Simulation summary

HSE06@PBE gives Cs2PtCl6 (space group Fm-3m) a calculated smallest valence-to-conduction band gap at the same k-point of 3.436 eV. Measurements on it find an optical gap of 2.16 eV (powder).

SCAN gives Ti₃Ag₂La₂O₁₀ (space group I4/mmm) (at 2.5 GPa) a calculated smallest valence-to-conduction band gap at the same k-point of 2.290 eV.

HSE06@PBE gives AgSrSeF (space group P4/nmm) a calculated smallest valence-to-conduction band gap at the same k-point of 1.973 eV.

GGA-PBE predicts that ScLaO₃ (space group P3m1) (on the lattice of LaYO3) has a calculated smallest valence-to-conduction band gap at the same k-point of 3.446 eV. Experimentally, unstrained ScLaO3 (Pnma) has a band gap of 6.0 eV (onset of optical conductivity).

PBE0 gives InN (+3% biaxial strain in the (0001) plane, other dimensions held) (remark: doubtful: the step to a band edge, which was taken from another method's bands, may not hold here) a calculated smallest valence-to-conduction band gap at the same k-point of 1.119 eV. In experiments on unstrained InN (P63mc), the band gap is 0.7 eV (300 K, direct).

GW (G0W0@PBEsol) predicts that ordered Zr₀.₅Hf₀.₅O₂ (space group P4̄m2) has a calculated smallest valence-to-conduction band gap at the same k-point of 6.110 eV.

HSE06@PBE predicts that TeI (space group Aea2) has a calculated smallest valence-to-conduction band gap at the same k-point of 1.730 eV. In the lab, TeI (P-1) shows a band gap of 1.1 eV (300 K, thermal activation).

GGA-PBE predicts that CdZnSe2 (space group P3m1) (on the lattice of CdZnS2) has a calculated smallest valence-to-conduction band gap at the same k-point of 0.986 eV. In the lab, unstrained CdZnSe2 (alloy, F-43m) shows a band gap of 2.1 eV (experimental value quoted from Adachi's 2009 compilation).

PBE0@PBE gives Ge₂SiN₄ (space group P2₁/m) (+0.75% biaxial strain in the (001) plane) a calculated smallest valence-to-conduction band gap at the same k-point of 5.168 eV.

HSE gives CO₂ (space group P6₂22) a calculated smallest valence-to-conduction band gap at the same k-point of 8.392 eV.

rev-vdW-DF2 predicts that monoclinic NaN₃ (at 1.5 GPa) has a calculated smallest valence-to-conduction band gap at the same k-point of 4.486 eV.

PW91 gives TiO₂ (space group P4₂/nmc) a calculated smallest valence-to-conduction band gap at the same k-point of 2.537 eV. Measurements on TiO2 (anatase, I41/amd) find a smallest direct gap of 3.5 eV.